Ni3Co2Si10 (space group I4/mmm), (001)-plane biaxial strain: -0.75% by SevenNet-0 (machine-learned potential) → volume 13.1 Å³/atom
Cd8S2Se5Te (space group Pm) by PBE → density of states within about 0.4 eV of the Fermi energy 0.139 states/eV per atom
ordered In0.2Sc0.8N (space group I4/m) by PET-MAD-S 1.6 (machine-learned potential) → arithmetic mean of the Voigt and Reuss shear moduli 140.6 GPa, Young's modulus E in the Hill approximation 337.4 GPa, C11 359.8 GPa, C12 99.61 GPa, C13 103.8 GPa, C33 353.1 GPa
Ru2TaTi (space group P4/mmm) by MACE-MPA-0 (machine-learned potential) → C44 66.95 GPa, Voigt-Reuss-Hill Poisson ratio ν_VRH 0.380, polycrystalline longitudinal sound velocity 5.068 km/s, transverse sound velocity vt of the polycrystalline aggregate 2.231 km/s, Debye temperature from elastic wave velocities 303.0 K
MoW2O9 (space group Cmmm), (001)-plane biaxial strain: -2.25% by r2SCAN (remark: doubtful) → harmonic mean of the directional hole effective masses 1.804 m_e, E(ε) − E(0) 24.44 meV atom⁻¹
wurtzite AlN (space group P63mc) by PBEsol (remark: without LO-TO splitting) → highest phonon wavenumber at q = 0 (without LO–TO splitting) 715 cm^-1 [measured: AlN (F-43m): highest zone-centre phonon 646 cm⁻¹ (film, infrared spectroscopic ellipsometry)]
Co2Fe4Mn (space group Fmm2), (001)-plane biaxial strain: +0.8% by PBE → net magnetization 2.04 Bohr magnetons per atom
RhIr2 (space group P-3m1), on the lattice of RhCo2 by PBE → theoretical Eg 0.00 eV
rhombohedral barium titanate by PET-OMat-S (machine-learned potential) → volume 13.6 Å³/atom [measured: volume 12.84 Å³/atom (diffraction)]
SnZrHf2O8 (space group Cmmm), under an applied pressure of 6 GPa by PBE → d_max from Zr to its first coordination shell 2.105 Å, dilatation ΔV/V -2.843 %
SnSi2O6 (space group C2), -1.5% strain applied along the [100] axis by PBEsol (remark: without LO-TO splitting) → highest phonon wavenumber at q = 0 (without LO–TO splitting) 1054 cm^-1
Si5CGe4 (space group Imm2), (001)-plane biaxial strain: +0.5% by r²SCAN+rVV10 → volume 18.6 Å³/atom
SrBeTiPb2 (space group P4/nmm), -0.75% biaxial strain in the (001) plane by PET-OMat-S (machine-learned potential) → E(ε) − E(0) 0.821 meV atom⁻¹, mean in-plane stress σ∥ (positive = tensile) -0.705 GPa
PbMg2AsBr3 (space group P4/mmm) by PBE+D3 (remark: doubtful: it includes the strain energy of another functional's geometry) → ΔHf -0.98 eV atom⁻¹
Hf3N4 (space group Fd-3m) by PBEsol (remark: doubtful) → harmonic mean of the directional hole effective masses 0.626 m_e
Hf2LaKO6 (space group Pmm2) by PBEsol → ΔHf -3.40 eV atom⁻¹
ordered Zr0.5Ti0.5Si0.75Ge0.25 (space group Pm), +2.25% shear deformation between [100] and [001] by PBEsol → theoretical Eg 0.00 eV
skutterudite CoAs3 (space group Im-3) by PBE → volume 17.7 Å³/atom [measured: volume 17.26 Å³/atom (diffraction)]
CsP4F13 (space group I-4), -0.75% strain applied along the [001] axis by PBE → average transverse strain 0.269 %
B3AlP2As2 (space group R3m) by TPSS (remark: doubtful: it includes the strain energy of another functional's geometry) → ΔHf -0.08 eV atom⁻¹
MoSSe (space group P-6m2), +0.5% uniaxial strain along [0001] by GFN1-xTB (tight binding) (remark: doubtful: it relaxed to a cell whose proportions differ from the given one's by over 8%) → wavenumber of the lowest-lying optical phonon at the Brillouin zone centre (negative if imaginary) 18.68 cm^-1
WMo3S6Se2 (space group Cm), at 4 GPa by PBE+D3(BJ) → volume 16.9 Å³/atom
niobium phosphide (space group I41md) by PBEsol → volume 15.5 Å³/atom
ScNb3Al12 (space group P4mm) by MACE-MPA-0 (machine-learned potential) → arithmetic mean of the Voigt and Reuss shear moduli 72.10 GPa, Young's modulus E in the Hill approximation 181.7 GPa, C11 197.9 GPa, C12 112.4 GPa, C13 82.08 GPa, C33 190.8 GPa
nickel chloride, two-dimensional (2D) nanosheet, biaxially strained in plane by +2.4% by r2SCAN → maximum site-projected spin moment 1.607 μ_B, E(ε) − E(0) 8.778 meV atom⁻¹, mean in-plane 2D stress (positive = tensile) 1.607 N/m
ordered Cd0.25Mg0.75O (space group Cm), +5.4% shear deformation between [010] and [001] by revPBE → theoretical Eg 1.86 eV
Al3Ag2Co (space group P3m1) by PBEsol → density of states within about 0.2 eV of the Fermi energy 0.533 states/eV per atom, spin polarization P close to the Fermi level -16.68 %, maximum site-projected spin moment 0.520 μ_B
TaK2SbO6 (space group R-3), at the lattice parameters of Ag2TaSbO6 by PW91 → theoretical Eg (direct) 2.992 eV
Rb2ClBr (space group P4/mmm) by HSE06@PBE → theoretical Eg (direct) 5.299 eV
MoTiN (space group Imma), -0.5% strain applied along the [010] axis by PBEsol → density of states within about 0.2 eV of the Fermi energy 0.609 states/eV per atom, E(ε) − E(0) 0.428 meV atom⁻¹, applied uniaxial stress (σ > 0 for tension) -2.124 GPa
LaGd3O6 (space group Pm) by MACE-MPA-0 (machine-learned potential) → arithmetic mean of the Voigt and Reuss shear moduli 36.31 GPa, Young's modulus E in the Hill approximation 98.67 GPa
Sn3GeO8 (space group Cmmm) by SevenNet-0 (machine-learned potential) → energy per atom referenced to the Immm atomic arrangement -6.107 meV atom⁻¹